Task: estimate the revM06 result for a chromium substitutional on manganese (CrMn) in monoclinic Mn2GeBr6 (space group C2/m, no. 12) (1 out of 8).
Answer: calculated largest spacing between adjacent energy levels near the Fermi level 5.114 eV, calculated electronic gap between occupied and empty levels 5.114 eV, total spin magnetic moment of the cell 39 μB and largest atomic spin magnetic moment 4.610 μB

Q: What does PET-OMAD-S (machine-learned potential) give for tetragonal Cd2Pb6TeSSe6 (space group I4mm, no. 107)?
A: The V/N is 27.3 A^3/atom.

Task: estimate the hybrid DFT (HSE06) result for IrBiSe (space group P213).
Answer: formation enthalpy -0.43 eV per atom

Task: estimate the DFT (r2SCAN) result for a neutral antimony vacancy (VSb) in tetragonal In3SbSe2 (space group I4/mmm, no. 139) (30-site supercell).
Answer: average displacement of first-nearest-neighbor atoms away from the defect site -0.072 Å and greatest distance moved by any host atom 0.461 Å

Q: What does hybrid DFT (HSE06) give for the (100) surface plane of tetragonal Zn2HgMg2Se5 (space group I-4m2, no. 119) (6.2 Å slab)?
A: The specific surface energy is 0.39 J m⁻².

Q: What does DFT (r2SCAN) give for Sc4GaC2Bi (space group P-6m2)?
A: The V/N is 18.0 A^3/atom.

Task: estimate the r2SCAN+SOC result for the (10-11) surface of TaZn3 (space group P63/mmc) (9.4 Å film).
Answer: electronic DOS in a window of about ±0.2 eV centered on the Fermi energy 0.569 states/eV per atom

Task: estimate the MS-PBEl result for the (101) surface plane of tetragonal Pd4Ti3 (space group I4/mmm, no. 139) (9.6 Å slab).
Answer: calculated VBM–CBM gap 0.00 eV

Q: What does hybrid DFT (HSE06) give for a gold substitutional on platinum (AuPt) (site 1 of 2) in rhombohedral Cu3Pt4 (space group R3, no. 146) (1 out of 16)?
A: The electronic DOS in a window of about ±0.4 eV centered on the Fermi energy is 0.490 states/eV per atom.

Task: estimate the r2SCAN+rVV10 result for the (100) surface of CoAu3Cu2Sn6 (space group C2/m) (6.5 Å film).
Answer: calculated VBM–CBM gap 0.00 eV

Task: estimate the hybrid DFT (HSE06) result for a nitrogen substitutional on carbon (NC) (next to 1 Si and 3 W) in trigonal WNbSi2C4 (space group P3m1, no. 156) (1 out of 16).
Answer: substitution energy E_sub -1.66 eV

Q: What does PET-OMat-S (machine-learned potential) give for tetragonal Sn4CuCo (space group P4/mmm, no. 123)?
A: The elastic constant C44 is 19.43 GPa, the ν_VRH is 0.333, the longitudinal wave speed cL in a polycrystal is 3.473 km/s, the polycrystalline transverse sound velocity is 1.739 km/s and the elastic Debye temperature θD is 209.7 K.

Task: estimate the DFT (r2SCAN) result for the (11-20) surface plane of trigonal BiSnCuAu (space group P3m1, no. 156) (4.4 Å slab).
Answer: average nearest-neighbour interatomic distance 2.584 Å, film thickness t from the outermost nuclear positions 2.737 Å and minimum interatomic distance 2.548 Å

Q: What does Stillinger-Weber (force field) give for rhombohedral Zn3CdSe2Te2 (space group R3m, no. 160) (remark: without LO-TO splitting)?
A: The top zone-centre optical mode is 311 cm⁻¹.

Q: What does DFT (r2SCAN) give for a nitrogen substitutional on oxygen (NO) (next to 2 Al and 1 Pt) in tetragonal AlPtO4 (space group I4_1md, no. 109) (1 out of 16)?
A: The electronic DOS in a window of about ±0.4 eV centered on the Fermi energy is 0.409 states/eV per atom.

Q: What does r2SCAN+D3(BJ) give for a sheet of 1T-TiS2 (space group P-3m1) (3 layers)?
A: The ionization potential (IP) is 6.05 eV.

Q: What does DFT-PBEsol give for a neutral Se vacancy (site 1 of 2) in Cu2FeSiSe4 (space group Fmm2) (32-atom cell)?
A: The total spin magnetic moment of the cell is 0.000 μB and the largest atomic spin magnetic moment is 3.103 μB.

Task: estimate the DFT-PBEsol result for trigonal Al3Cu3Ir2 (space group P3m1, no. 156).
Answer: B0 164 GPa

Task: estimate the hybrid DFT (HSE06) result for a chlorine substitutional on oxygen (Cl_O) in tetragonal lanthanum orthovanadate (space group I4_1/a, no. 88) (Cl doping level: 3.12%).
Answer: calculated largest spacing between adjacent energy levels near the Fermi level 3.028 eV, calculated electronic gap between occupied and empty levels 3.028 eV, total spin magnetic moment of the cell 1 μB and largest atomic spin magnetic moment 0.769 μB
When undoped LaVO4 (monoclinic monazite, P21/c) is measured, the band gap is 3.5 eV (powder).

Task: estimate the DFT (r2SCAN) result for monoclinic WMoTa2Si2C6 (space group Cm, no. 8).
Answer: electronic DOS in a window of about ±0.4 eV centered on the Fermi energy 0.386 states/eV per atom, polycrystalline shear modulus in the Voigt-Reuss-Hill approximation 92.22 GPa, E_Hill 243.2 GPa, formation energy referenced to the P3m1 phases of TaMoSiC3 and TaWSiC3 -1.625 meV/atom, ν_VRH 0.318 and longitudinal wave speed cL in a polycrystal 6.341 km/s

Task: estimate the DFT (r2SCAN) result for the (11-20) surface plane of Nb2CP MAX phase (8.2 Å slab).
Answer: calculated VBM–CBM gap 0.00 eV

Task: estimate the DFT (LDA) result for a neutral sulfur vacancy (VS) (site 1 of 3) in orthorhombic Sn2Pb4S3Se3 (space group Pmm2, no. 25) (24-atom supercell, referenced to the pure elements).
Answer: defect formation energy 2.54 eV

Task: estimate the rev-vdW-DF2 result for L12 PtFe3.
Answer: electronic DOS in a window of about ±0.4 eV centered on the Fermi energy 1.215 states/eV per atom, spin polarisation near the Fermi level -44.05 % and largest atomic spin magnetic moment 2.653 μB
As measured, PtFe3 (Pm-3m) has an ordered moment of 2.7 μB (Cu3Au type, for Fe, 4.2 K, atomically ordered).

Q: What does rev-vdW-DF2 give for monoclinic InAlB8P6Sb4 (space group Pm, no. 6)?
A: The V/N is 16.5 A^3/atom.

Task: estimate the DFT-PBEsol result for orthorhombic B2NP (space group Pmn2_1, no. 31).
Answer: V/N 8.5 A^3/atom

Task: estimate the r2SCAN+D3(BJ) result for monoclinic VNbO5 (space group P2_1/m, no. 11).
Answer: formation energy referenced to the P21/m phases of V2O5 and Nb2O5 33.27 meV/atom

Q: What does N12 give for an arsenic substitutional on germanium (AsGe) in rhombohedral Rh3La2Ge (space group R-3m, no. 166) (1 out of 4)?
A: The electronic DOS in a window of about ±0.4 eV centered on the Fermi energy is 0.563 states/eV per atom.

Task: estimate the LAK result for a neutral selenium vacancy (VSe) (next to 4 Pb and 2 Sn) in orthorhombic SnPb3SSe3 (space group Amm2, no. 38) (32-atom supercell, referenced to the pure elements) (remark: doubtful: it includes the strain energy of another functional's geometry).
Answer: defect formation energy 2.01 eV

Q: What does DFT-PBEsol give for a beryllium substitutional on germanium (BeGe) in hexagonal Mn3Ge (space group P6_3/mmc, no. 194) (Be doping level: 25%) (remark: doubtful: the cells may be in different spin or electronic states, so their differences needn't come from the stated change)?
A: The lattice parameter a is 5.048 Å, the lattice constant c is 4.049 Å, the mean distance between the dopant and its 12 nearest neighbours is 2.481 Å and the volumetric strain based on volume per atom is -2.798 %.

Task: estimate the DFT (LDA) result for the (110) surface plane of B2 RuTi (12.9 Å slab).
Answer: vacuum work function 4.38 eV

Q: What does SCAN+rVV10 give for a neutral lithium interstitial (Li_i) in trigonal GaInCaF6 (space group P312, no. 149) (27-site supercell)?
A: The total spin magnetic moment of the cell is 1 μB and the largest atomic spin magnetic moment is 0.263 μB.

Q: What does BEEF-vdW give for the (110) surface plane of orthorhombic Au3Pd4 (space group Immm, no. 71) (11.4 Å slab)?
A: The electronic DOS in a window of about ±0.2 eV centered on the Fermi energy is 1.294 states/eV per atom.